Simulation summary

Q: What does r2SCAN+rVV10 give for orthorhombic Se4Ta3 [#58]?
A: The volume per atom is 19.4 Å3/atom.

Task: estimate the r2SCAN meta-GGA result for monoclinic Ir2PtRuW [#12].
Answer: formation energy -0.28 eV per atom

Task: estimate the r2SCAN+U result for stoiberite (Cu5O10V2).
Answer: formation energy -1.44 eV per atom

Q: What does r2SCAN meta-GGA give for MnSi [P4/mmm]?
A: The site magnetic moment (max.) is 1.71 μ_B, the saturation magnetic polarisation J_s is 0.00 T, the unsigned degree of spin polarisation at E_F is 0.00 % and the min(E_non-FM) − E_FM is -66.2 meV per magnetic atom.
Experiment gives MnSi (P213) a saturation magnetisation of 0.188 T (field-induced saturation, low temperature). Experiment gives MnSi (cubic B20, P213) an ordered moment of 0.4 μB (for Mn, helimagnetic ordered state).

Q: What does r2SCAN meta-GGA give for tetragonal Co2Pd3 [#139]?
A: The ρ_calc is 10.74 g/cm^3, the energy relative to the most stable decomposition products is 35 meV/atom, the cohesive energy is 4.34 eV per atom and the DOS at E_F is 0.80 per eV per atom.

Task: estimate the r2SCAN+U result for monoclinic CrF7O2Tc2 [#5].
Answer: formation energy -2.46 eV per atom

Q: What does r2SCAN+U+rVV10 give for orthorhombic CrF7Sn [#20]?
A: The ρ_calc is 4.79 g/cm^3 and the energy relative to the most stable decomposition products is 38 meV/atom.

Task: estimate the r2SCAN meta-GGA result for tetragonal CdFe2S4 [#82].
Answer: net magnetic moment μ 0.00 μB per atom

Task: estimate the r2SCAN meta-GGA result for monoclinic CrCuFePtW4 [#11].
Answer: volume per atom 14.7 Å3/atom

Q: What does a test of r2SCAN+U's magnetic order (no splitting calculated) give for tetragonal copper(II) chloride (CuCl2) [#88] (remark: not an altermagnet)?
A: The average altermagnetic splitting ⟨ΔE⟩ from HSE06 is 0.000 eV.

Task: estimate the r2SCAN meta-GGA result for trigonal HfMn8Ti2Zr [#156].
Answer: volume per atom 15.3 Å3/atom

Task: estimate the r2SCAN+rVV10 result for HgS [C2/c].
Answer: net magnetic moment μ 0.00 μB per atom

Q: What does r2SCAN meta-GGA give for triclinic Cl4Cu2FK [#2]?
A: The site magnetic moment (max.) is 0.68 μ_B, the saturation magnetic polarisation J_s is 0.00 T and the min(E_non-FM) − E_FM is -10 meV per magnetic atom.

Q: What does r2SCAN meta-GGA give for tetragonal GeInNa [#129]?
A: The formation energy is -0.16 eV per atom.

Q: What does r2SCAN+DMFT on the frontier bands at 600 K, paramagnetic give for rhombohedral Ca4O7V3 [#148] (bands: r2scan, kelvin: 600)?
A: The paramagnetic DMFT energy gap in a low-energy model of the frontier bands is 3.7 eV and the persistent local magnetic moment along one axis in the paramagnetic state (frontier-band DMFT) is 3 μ_B.

Q: What does r2SCAN meta-GGA give for A15 Mo3Si [Pm-3n]?
A: The volume per atom is 14.6 Å3/atom.
Experimentally, it has a volume of 14.61 Å³/atom (diffraction).

Q: What does r2SCAN+U give for rhombohedral FeMg2O6Re [#146]?
A: The volume per atom is 10.4 Å3/atom.

Q: What does r2SCAN+rVV10 give for tetragonal HfO6Sn2 [#136]?
A: The ρ_calc is 7.75 g/cm^3, the energy relative to the most stable decomposition products is 39 meV/atom and the cohesive energy is 5.96 eV per atom.

Q: What does r2SCAN meta-GGA give for tetragonal CP2Sr2Y2 [#123]?
A: The formation energy is -1.10 eV per atom.

Task: estimate the r2SCAN+rVV10 result for rhombohedral Mg3RuSn [#166].
Answer: net magnetic moment μ 0.00 μB per atom

Task: estimate the r2SCAN+DMFT at 600 K with a fixed double counting result for rhombohedral B18HfMnTi7 [#160] (double counting: fixed, bands: r2scan, kelvin: 600).
Answer: magnetic-ion PDOS normalized to the total DOS at the poorer DMFT gap edge (0 when the gap is absent or determined by a wide band) 0.00 %

Q: What does r2SCAN+rVV10 give for triclinic GeSe4Te [#1]?
A: The net magnetic moment μ is 0.00 μB per atom.

Q: What does r2SCAN meta-GGA give for Th5Pt4Cd [Pmmm]?
A: The volume per atom is 26.1 Å3/atom.

Task: estimate the r2SCAN meta-GGA result for hexagonal AlBe3N3 [#194].
Answer: rigidity modulus 201 GPa and Young's modulus of elasticity 471 GPa